DFT results

rock-salt PbSe (Fm-3m) | PBE | cell volume per atom 30 A^3/atom; vs observed: volume 28.71 Å³/atom (diffraction)
Si<sub>3</sub>C<sub>5</sub> (P-43m), ε<sub>biax</sub> = -0.75% in the (001) plane | SevenNet-l3i5 (machine-learned potential) | lowest optical phonon frequency at Γ (imaginary shown as negative) 363.6 cm^-1
TiCu<sub>4</sub>Co<sub>3</sub> (P3m1) | SevenNet-0 (machine-learned potential) | lowest optical phonon frequency at Γ (imaginary shown as negative) 27.46 cm^-1
BiSbS3 (Cm) | PBE+D3(BJ) | reciprocal of the direction-averaged inverse hole effective mass 0.362 mₑ
BiPb<sub>2</sub>SbS<sub>6</sub> (C2/m) | PET-OMat-S (machine-learned potential) | ΔH<sub>f</sub> -0.2 eV atom⁻¹
rutile RuO<sub>2</sub>, +2.4% biaxial strain in (001), no Poisson relaxation | r2SCAN | mean density of states in a window of roughly ±0.2 eV centred on E<sub>F</sub> 0.544 states/eV per atom
VTaO<sub>5</sub> (I4mm), at 6 GPa | PBE | cell volume per atom 17 A^3/atom; vs observed: VTaO5 (Pnma) at ambient pressure: volume 16.19 Å³/atom (diffraction)
MoFeCa<sub>2</sub>O<sub>6</sub> double perovskite, ε<sub>biax</sub> = -1.5% in the (010) plane | PBEsol (remark: doubtful) | first-shell O bond distance (max.) 1.940 Å | lattice strain perpendicular to the (010) planes 1.493 %
Li2HgGeO4 (C2221) | PBEsol | electron effective mass 0.38 mₑ
ordered Sn<sub>0.25</sub>Si<sub>0.25</sub>Ge<sub>0.5</sub> (I-42d), ε<sub>biax</sub> = +3% in the (001) plane | PET-OMAD-S (machine-learned potential) | cell volume per atom 25 A^3/atom
ordered K<sub>0.5</sub>Rb<sub>0.5</sub>AuO<sub>2</sub> (Amm2), ε<sub>biax</sub> = -2% in the (001) plane | PBE+D3 (remark: doubtful: it relaxed to a cell whose proportions differ from the given one's by over 8%) | cell volume per atom 19 A^3/atom
ordered Ga<sub>1.5</sub>Al<sub>0.5</sub>O<sub>3</sub> (Cm), ε<sub>biax</sub> = -0.75% in the (010) plane | PET-OMAD-S (machine-learned potential) | E(ε) − E(0) 1.350 meV per atom | average in-plane normal stress (+ tensile, − compressive) -2.784 GPa
rock-salt CsCl (Fm-3m), -1% [111] uniaxial strain | PBEsol (remark: without LO-TO splitting) | highest phonon wavenumber at q = 0 (without LO–TO splitting) 99 cm^-1; vs observed: CsCl (Pm-3m): highest zone-centre phonon 101 cm⁻¹ (film, far-infrared transmission)
Ti<sub>2</sub>YKO<sub>6</sub> (P4/mmm) | PBE | ΔH<sub>f</sub> -3.2 eV atom⁻¹
Al<sub>8</sub>Ni<sub>4</sub>Th (I4/mmm) | PBEsol | ΔH<sub>f</sub> -0.6 eV atom⁻¹
Cd<sub>2</sub>Ba<sub>3</sub>Sb<sub>4</sub> (C2/m), -1% [010] uniaxial strain | LAK | calculated band gap 0.0 eV
PbMgCa<sub>2</sub>Ge<sub>2</sub> (I-4) | MACE-MPA-0 (machine-learned potential) | Voigt–Reuss–Hill shear modulus 12.30 GPa | VRH Young's modulus 33.26 GPa | maximum zone-centre vibrational frequency of the computational cell 206.4 cm^-1 | relative energy vs. the P-4m2 ordering with 100% heteroatomic pairs 88.99 meV per atom
ordered K<sub>0.5</sub>Na<sub>0.5</sub>AlTe<sub>2</sub> (I422), +3% [001] uniaxial strain, lateral dimensions fixed | PET-OMAD-S (machine-learned potential) (remark: without LO-TO splitting) | highest phonon wavenumber at q = 0 (without LO–TO splitting) 324 cm^-1
HgTi<sub>3</sub> (Pm-3m) | r2SCAN | C<sub>44</sub> 64.43 GPa | VRH Poisson's ratio 0.310 | polycrystalline P-wave velocity 4.924 km s⁻¹ | S-wave velocity of the polycrystalline material 2.585 km s⁻¹ | Debye temperature from elastic constants 331.4 K
NaLaSn2O6 (Fm-3m), at 7.5 GPa | mBJ (remark: doubtful) | reciprocal of the direction-averaged inverse hole effective mass 1.450 mₑ
CuSnO<sub>2</sub> (P4mm) | PBE+D3(BJ) | ΔH<sub>f</sub> -0.8 eV atom⁻¹
YBiO<sub>2</sub>Te (I4mm) | SevenNet-l3i5 (machine-learned potential) (remark: without LO-TO splitting) | highest phonon wavenumber at q = 0 (without LO–TO splitting) 419 cm^-1
ordered Sn<sub>0.5</sub>Ge<sub>0.5</sub>S<sub>0.5</sub>Se<sub>1.5</sub>, sheet | HSE06 | calculated lowest direct band-gap energy E<sub>dir</sub> 1.107 eV
WC-type HfS (P-6m2) | PBE | Voigt–Reuss–Hill shear modulus 94.94 GPa | VRH Young's modulus 236.2 GPa | C<sub>11</sub> 237.4 GPa | C<sub>12</sub> 96.24 GPa | C<sub>13</sub> 110.2 GPa | C<sub>33</sub> 283.9 GPa